Compound & Space group & Case & Method & Remark & Result & measured \\
\hline
HfZr7 & P-6m2 & (0001)-oriented surface, slab: large & BEEF-vdW, on RPBE's structures & - & E_ads of CO (BEEF-vdW) -2.69 eV & - \\
Al8Sb7N & F-43m & - & r²SCAN+rVV10 & - & elongation of the Wulff shape 1; equilibrium morphology flatness 1; mean surface energy of the equilibrium morphology 0.528 J/m²; formation energy of a 5 nm nanoparticle -0.060 eV/atom; equilibrium crystal shape (ECS) sphericity Ψ 0.92 & - \\
stillwellite-type PrGeBO5 & P3_1 & - & HSE06 & 4f moments left out & net spin moment 0.00 μB/atom & - \\
ScHfSb & I4/mmm & - & r2SCAN & - & shear modulus 45 GPa; E-modulus 117 GPa & - \\
InSb2S4I & C2/m & - & HSE06+D3 & - & volume 24.6 Å³ per atom & - \\
Ta3Se2 & I4/mmm & (001)-oriented surface & rev-vdW-DF2 & - & work function φ 3.96 eV & - \\
Ag3SnTe4 & I-42m & - & r²SCAN+rVV10 & - & formation energy -0.09 eV/atom & - \\
Bi2Se2S & R-3m & - & r2SCAN & - & abs(Ec↑ − Ec↓) 0.00 eV; energy of the next band above the CBM at the same k-point, relative to the CBM 1.12 eV; smallest separation ΔE_min to the next band for near-edge hole states 1.25 eV; smallest principal effective mass of holes 0.19 mₑ; mh* along the heaviest direction 0.31 mₑ; magnitude of the exchange splitting of the valence band edge 0.00 eV & - \\
Cr3Ir & Pm-3n & (221) surface & r2SCAN & - & surface energy σ 2.49 J/m² & - \\
Rh4Zn3Al & P4/mmm & - & r2SCAN & - & volume 13.2 Å³ per atom & - \\
Ba2BiNbO6 & R-3 & - & HSE06 & - & computed energy gap 3.16 eV & Ba2BiNbO6 (double perovskite, R-3): band gap 2.8 eV (film, 300 K, UV-vis-NIR absorption) \\
NaInSb & C2/m & - & r2SCAN & - & shear modulus 10 GPa; E-modulus 26 GPa & - \\
BaSrZnTeO6 & F-43m & (110)-oriented surface & r2SCAN & - & surface energy σ 1.11 J/m² & - \\
FeCo3Al2 & P4/mmm & (001)-oriented surface & RPBE & - & surface energy σ 2.30 J/m² & - \\
Tm3CrO6 & R-3 & neutral O vacancy & r²SCAN+U & 4f moments left out & total magnetic moment change ΔM upon vacancy formation 0.00 μ_B & - \\
Lu3Ga5O12 garnet & - & - & HSE06 & - & computed direct band gap 5.21 eV & optical gap 5.53 eV (295 K, absorption onset) \\
Sc2GeTe4 & C2/m & - & r²SCANh & - & formation energy -1.04 eV/atom & - \\
In2SbSe & P4/mmm & (111)-oriented surface & r²SCAN+rVV10 & - & surface energy σ 0.57 J/m² & - \\
Pb2B2O5 & P1 & neutral O vacancy, under oxygen-rich conditions & r2SCAN & - & ΔEf 3.94 eV & - \\
CaFePH & P4/nmm & (102) surface & r2SCAN & - & surface energy σ 0.89 J/m² & - \\
TiGeSb & P4/nmm & (001)-oriented surface, sites: 2 & the study of adsorption in the RPA (on RPBE's orbitals and r²SCAN's structures) & - & E_ads^RPA(CO) -0.25 eV & - \\
Cr2Ga & I4/mmm & - & r2SCAN & - & crystal density 7.09 g/cm^3; E_compound − E_competing phases 14 meV per atom; E_coh 3.35 eV/atom; electronic density of states at the Fermi level N(EF) 0.23 per eV per atom & - \\
Zr3ZnO & Cmcm & (001)-oriented surface & LDA & - & surface energy σ 2.09 J/m² & - \\
Sc5Se5S2 & C2/m & - & r2SCAN & - & formation energy -1.97 eV/atom & - \\
lanarkite (Pb2O(SO4)) & - & - & r2SCAN & - & volume 15.7 Å³ per atom & volume 15.39 Å³/atom (diffraction) \\
CaTm2Ge4O12 & P4/nbm & - & HSE06 & 4f levels left out & computed direct band gap 5.25 eV; computed electronic band gap Eg with SOC included 5.20 eV & - \\
Gd3YO6 & Ia-3 & - & HSE06 & - & computed energy gap 5.28 eV & - \\
La5RuTe4 & I4/m & (310)-oriented surface & r2SCAN & - & surface energy σ 0.45 J/m² & - \\
NdCoGaH & P4/nmm & (102)-oriented surface & r2SCAN & - & work function φ 3.78 eV & - \\
MgZn2(AsO4)2 & P21/c & - & r2SCAN & - & formation energy -1.77 eV/atom & - \\
double perovskite NaLa2RuO6 & - & neutral O vacancy, under oxygen-rich conditions & r2SCAN & - & ΔEf 4.23 eV & - \\
Hf3FeSi3 & C2/m & - & r2SCAN & - & net spin moment 0.00 μB/atom & - \\